* Tl3AsS4 (space group Pnma): SCAN average volume per atom 28.2 Å^3/atom [experiment: volume = 27.39 Å³/atom (diffraction)]